Task: estimate the PBEsol result for monoclinic LaYTaNbO₈ [C2].
Answer: enthalpy of mixing ΔH_mix from the C2 end members La₂TaNbO₈ and Y₂TaNbO₈ 11.59 meV atom⁻¹

Task: estimate the RPBE result for monoclinic yttrium orthotantalate (100) [P2₁] (10.3 Å thick film) (remark: doubtful: it includes the strain energy of another functional's geometry).
Answer: γ_surf 0.9 J/m2

Task: estimate the PBE+D3(BJ) result for neutral interstitial Ta in monoclinic PdTaNbS₆ [Cm] (supercell of 27 atoms).
Answer: density of states N(E) averaged over approximately EF ± 0.4 eV 0.302 states/eV per atom

Q: What does r2SCAN+D4 give for an isolated sheet of rhombohedral magnesium thioaluminate [R-3m] (N = 2 layers)?
A: The EA is 3.1 eV.

Q: What does r²SCAN give for a Ga substitutional on Sn (site 1 of 2) in trigonal tin(IV) nitride [P31c] (1 of 12 replaced)?
A: The maximum local spin moment is 0.288 μ_B.

Q: What does HSE06@PBE give for the (100) surface of α-PbO2-type SnO2 [Pbcn] (7.2 Å film)?
A: The ionisation energy is 9.3 eV.
When SnO2 (rutile, P42/mnm) is measured, the ionisation energy is 8.5 eV.

Task: estimate the PBEsol result for monoclinic In₂Ga₃AlN₆ [Cm].
Answer: mean separation ⟨d⟩ between indium and its 4 closest neighbors 2.108 Å

Task: estimate the PBE+D3(BJ) result for Ga3Te2S [C2/m].
Answer: volume per atom 28 Å³/atom